First-principles data

tetragonal Pt$_{6}$CrSb (space group No. 123); MACE-MPA-0 (machine-learned potential); E$_{f}$: -0.2 eV per atom
tetragonal TlIn$_{4}$Sc$_{5}$ (space group No. 123); PET-OMAD-S (machine-learned potential) (remark: without LO-TO splitting); highest Γ-point phonon frequency: 199 cm-1
tetragonal CdSrRb$_{2}$Sb$_{2}$ (space group No. 115); AK13; direction-averaged hole mass m$_{h}$ (harmonic mean): 0.951 m_e
monoclinic PbSr$_{4}$SeI$_{2}$ (space group No. 10), same cell size and shape as Ba$_{4}$PbSeI$_{2}$; optB88-vdW; theoretical energy gap: 0.0 eV
tetragonal RhRuZr$_{6}$ (space group No. 139), biaxially strained by -1.2% in the (001) plane; r2SCAN meta-GGA; a: 4.604 Å; c lattice constant: 15.06 Å; density ρ: 7.815 g/cm3; mean nearest-neighbour distance: 2.899 Å; minimum first-shell coordination distance d$_{min}$ of Zr: 2.824 Å; longest Zr–neighbour distance in the first coordination sphere: 3.782 Å
tetragonal Ba$_{6}$SiGeO$_{2}$ (space group No. 123); DFT (PBEsol); E$_{f}$: -1.3 eV per atom
rhombohedral SnCo$_{2}$Fe$_{2}$ (space group No. 166); DFT (PBEsol); softest optical mode frequency at q = 0 (negative if unstable): 171.9 cm-1
indium monotelluride-II, +1.2% [111] uniaxial strain; r2SCAN meta-GGA; volume: 30 Å³/atom [observed: unstrained InTe (Fm-3m): volume = 29.22 Å³/atom (diffraction)]
zirconium disulfide, free-standing 2D crystal; CHGNet 0.3.0 (machine-learned potential); softest optical mode frequency at q = 0 (negative if unstable): 137.2 cm-1
KLa2NbO6 (space group R3); HSE06 hybrid DFT; strong optical absorption onset E$_{onset}$ at 10 μm⁻¹: 5.556 eV; reflectivity at 589 nm: 11.05 %; refractive index n (λ = 589 nm): 1.996; optical extinction coefficient at a wavelength of 589 nm: 0.000; refractive index n (λ = 193 nm): 2.654; optical extinction coefficient at a wavelength of 193 nm: 0.958
A15 AuV$_{3}$; DFT (PBEsol); B$_{0}$: 211 GPa
orthorhombic Zn$_{3}$HgSeTe$_{3}$ (space group No. 38); DFT-LDA; theoretical energy gap: 0.0 eV
trigonal Cd$_{5}$MgS$_{2}$Te$_{4}$ (space group No. 156); DFT (PBEsol) (remark: without LO-TO splitting); highest Γ-point phonon frequency: 360 cm-1
tetragonal Co$_{3}$Fe$_{2}$Mn$_{5}$ (space group No. 123), biaxially strained by +2% in the (100) plane; MEAM (force field); volume: 12 Å³/atom
BaCuCrAs2 (space group I-4m2), spins up-up-down; DFT (PBEsol); mean nearest-neighbour distance: 2.629 Å
C2N2Te4 (space group P21/c); optB86b-vdW (remark: doubtful: it includes the strain energy of another functional's geometry); E$_{f}$: 0.5 eV per atom
Ca4HgSe5 (space group R-3m); MACE-MPA-0 (machine-learned potential); volume: 26 Å³/atom
rhombohedral iron palladium (space group No. 166); DFT (PBEsol); electronic DOS in a window of about ±0.2 eV centered on the Fermi energy: 0.885 states/eV per atom; ⟨v$_{F}$⟩: 3.731 10⁵ m/s; near-E$_{F}$ spin polarization: -68.80 %; largest local magnetic moment (spin contribution): 2.909 μ_B; ΔE relative to the CsCl-type structure: -60.45 meV atom⁻¹ [observed: FePd (P4/mmm): ordered moment = 3.01 μB (for Fe, extrapolated from room temperature to 0 K, by neutron diffraction)]
orthorhombic Cr$_{3}$Mo (space group No. 63); r2SCAN meta-GGA; theoretical energy gap: 0.0 eV
keatite (silica), -4.5% [110] uniaxial strain; PET-OMat-S (machine-learned potential); strain energy: 5.815 meV atom⁻¹; longitudinal stress in uniaxial tension (+) or compression (−): -2.668 GPa
Fr3CuAg2Bi2 (space group P-1), P-1 order with 67% unlike pairs; DFT (PBEsol); volume: 37 Å³/atom
monoclinic Zn$_{2}$SnPbTe$_{4}$ (space group No. 12); HSE06 hybrid DFT; electronic DOS in a window of about ±0.2 eV centered on the Fermi energy: 0.127 states/eV per atom
hexagonal RuZr$_{3}$Hf$_{3}$Sb$_{2}$ (space group No. 189); r2SCAN meta-GGA; density ρ: 9.976 g/cm3; mean nearest-neighbour distance: 2.835 Å; a: 7.825 Å; c lattice constant: 3.621 Å; mean distance d$_{avg}$ of the 6 nearest atoms from the Ru site: 2.640 Å
hexagonal Zr$_{3}$O (space group No. 182), biaxially strained by -1% in the (0001) plane; r2SCAN meta-GGA; electronic DOS in a window of about ±0.2 eV centered on the Fermi energy: 0.633 states/eV per atom; strain energy: 3.010 meV atom⁻¹; average in-plane stress (tensile positive): -2.667 GPa